monoclinic PbBiO2F (space group P21/m) was studied in GGA-PBEsol (remark: without LO-TO splitting), where its ω_max(Γ) equals 466 cm⁻¹.
Within r²SCAN, orthorhombic MoGe5N8 (space group Pmna) (dopants far apart) is found to have a shortest Mo–Mo distance of 5.108 Å.
Within GGA-PBEsol, the (11-20) surface plane of rhombohedral NaZr2AsTe2 (space group R-3m) (4.0 Å slab) is found to have a density of electronic states g(E) within roughly 0.2 eV on either side of the Fermi level of 0.439 states/eV per atom.
A niobium-for-tin substitution in orthorhombic CdSnO3 (space group Pnma) (1/8 substitution) was studied in N12, where its calculated largest spacing between adjacent energy levels near the Fermi level equals 1.337 eV and its calculated energy of the lowest unoccupied state relative to the highest occupied state equals 0.000 eV. Measurements on undoped CdSnO3 (Pnma) find a band gap of 3.0 eV (powder).
Cu substituting for Al (site 2 of 2) in Al4Zr2C5 (space group C2/m) (1 in 12) was studied in HSE, where its density of electronic states g(E) within roughly 0.4 eV on either side of the Fermi level equals 0.219 states/eV per atom.
Within GGA-PBEsol, trigonal LaAlWO6 (space group P312) is found to have a lattice parameter a of 5.058 Å and a c-axis lattice parameter of 5.151 Å.
cubic Zr4CoNi3Bi4 (space group P-43m) was studied in HSE, where its calculated energy gap equals 0.00 eV.
Within rMS-RPBEl, the (100) surface plane of tetragonal LaY2In (space group I-4m2) (9.5 Å slab) is found to have a density of electronic states g(E) within roughly 0.2 eV on either side of the Fermi level of 1.407 states/eV per atom.
tetragonal NaAgGa2Se4 (space group I-4) was studied in r²SCANh (remark: doubtful: the cell and its end members may not have kept one structure), where its energy of mixing ΔE_mix (reference states: AgGaSe2 and NaGaSe2, both in space group I-42d) equals 12.89 meV atom⁻¹.
tetragonal LaYAuZn (space group P4mm) was studied in vdW-DF-C09 (remark: doubtful: it includes the strain energy of another functional's geometry), where its formation energy equals -0.54 eV atom⁻¹.
The (110) surface plane of orthorhombic KHS (space group Pmc21) (4.1 Å slab) was studied in LDA (remark: doubtful: it includes the strain energy of another functional's geometry), where its E_surf equals 0.10 J/m^2.
Within r²SCAN+rVV10, rhombohedral BaMnS2O8 (space group R-3) is found to have a largest local magnetic moment (spin contribution) of 4.463 μB.